SiP (P-3m1, trigonal), +1% biaxial strain in the (0001) plane; r2SCAN50; theoretical electronic band gap 3.0 eV; vs measured: unstrained SiP (Cmc21): band gap 1.71 eV
FrScSe2 (R-3m, rhombohedral), on the lattice of FrLuSe2; hybrid DFT (HSE06); theoretical electronic band gap 2.4 eV
In2Al4N3P3 (P3m1, trigonal); DFT (r2SCAN); formation enthalpy -0.5 eV/atom
In2AlN3 (P3m1), -2% biaxial strain in the (0001) plane; PET-MAD-S 1.6 (machine-learned potential); average κL at room temperature 64.75 W/(m K); lattice thermal conductivity κ⊥ (normal to c) at room temperature 73.34 W/(m K); c-axis κ_lat at room temperature 47.59 W/(m K); directionally averaged lattice thermal conductivity at room temperature without isotope scattering 65.23 W/(m K)
SrReF6 (R-3); DFT (r2SCAN) (remark: doubtful); effective mass of electrons 4.03 m_0
BeZnI2Br2 (C2, monoclinic); SevenNet-l3i5+D3(BJ) (machine-learned potential); average volume per atom 31 Å^3/atom
Cu2CdSnS2Te2 (Fmm2, orthorhombic); DFT (PBEsol); Debye characteristic temperature from elastic data 219.8 K
In3AlP2N2 (Pmm2, orthorhombic); hybrid DFT (HSE06); theoretical smallest direct gap 0.408 eV
SnPtO4 (I4_1md, tetragonal); SevenNet-l3i5 (machine-learned potential); lowest optical phonon frequency at Γ (imaginary shown as negative) 40.58 cm-1
MgZn5S3Te3 (P3m1); hybrid DFT (HSE06); theoretical smallest direct gap 1.159 eV
LiZnAsO4 (I-4); r2SCAN+rVV10; mh* (harmonic average over directions) 2.979 m_0
MgCuCd2Se4 (I-42m); DFT (r2SCAN); formation enthalpy -0.7 eV/atom
SrTlAlTeSe3 (Aem2); hybrid DFT (HSE06); theoretical electronic band gap 0.9 eV
ScNaSe2 (R3m, rhombohedral); hybrid DFT (HSE06); average volume per atom 26 Å^3/atom
CaCuAl6 (P4/mmm, tetragonal); MACE-MPA-0 (machine-learned potential); lowest optical phonon frequency at Γ (imaginary shown as negative) 103.9 cm-1
ordered Nb0.25Ta0.75 (Immm, orthorhombic), at 8 GPa; LDA (VWN)+SOC; theoretical electronic band gap 0.0 eV
SnO2 (Pbca); hybrid DFT (HSE06); theoretical electronic band gap 3.1 eV; vs measured: SnO2 (rutile, P42/mnm): band gap 3.6 eV (direct, low temperature)
Cd5HgS4Se2 (P3m1, trigonal); DFT (r2SCAN) (remark: without LO-TO splitting); ω_max(Γ) 291 cm-1
Pt2CoAl3 (P4/mmm, tetragonal); vdW-DF3-opt1; lowest optical phonon frequency at Γ (imaginary shown as negative) 49.16 cm-1
Pb2BiI (R-3m); vdW-DF3-opt2 (remark: doubtful: it includes the strain energy of another functional's geometry); formation enthalpy -0.3 eV/atom
SnGeSi4 (P3m1, trigonal), at 8 GPa; hybrid DFT (HSE06); theoretical smallest direct gap 1.137 eV
Ti3AlN4 (Pm-3m, cubic); PET-OMAD-S (machine-learned potential); formation enthalpy -1.7 eV/atom
Fe2InB2 (Cmmm), on the lattice of Fe2AlB2; DFT-LDA; near-Fermi-level density of states (DOS, window half-width ≈ 0.2 eV) 0.736 states/eV per atom; electron spin polarization in an energy window around EF -41.63 %; maximum site-projected spin moment 0.679 μB
Ba3SrZn2As2Sb2 (Pm); DFT-LDA (remark: doubtful: it includes the strain energy of another functional's geometry); formation enthalpy -0.9 eV/atom
BaPdGe3 (I4mm, tetragonal), at 2 GPa; optB88-vdW; near-Fermi-level density of states (DOS, window half-width ≈ 0.2 eV) 0.399 states/eV per atom
W2CuAl5 (P4/mmm, tetragonal); PBEsol+SOC; near-Fermi-level density of states (DOS, window half-width ≈ 0.2 eV) 0.127 states/eV per atom
CsTlSnF6 (P312, trigonal); DFT (PBEsol); stiffness matrix element C44 6.53 GPa; Poisson's ratio (Hill) 0.351; polycrystalline longitudinal sound velocity 2.234 km/s; polycrystalline shear wave velocity 1.069 km/s; Debye characteristic temperature from elastic data 125.1 K
Cd2Be2SeTe3 (P3m1, trigonal); HSE03; average volume per atom 27 Å^3/atom
WGeSi (I4mm, tetragonal); HISS; bulk modulus K 233 GPa
Ag3BiSe4 (P-43m, cubic); DFT-LDA; average volume per atom 27 Å^3/atom
Ta2Mn (I4/mmm, tetragonal); DFT (r2SCAN); average volume per atom 15 Å^3/atom
TaNb2N3 (P31m, trigonal); vdW-DF2; formation enthalpy -0.8 eV/atom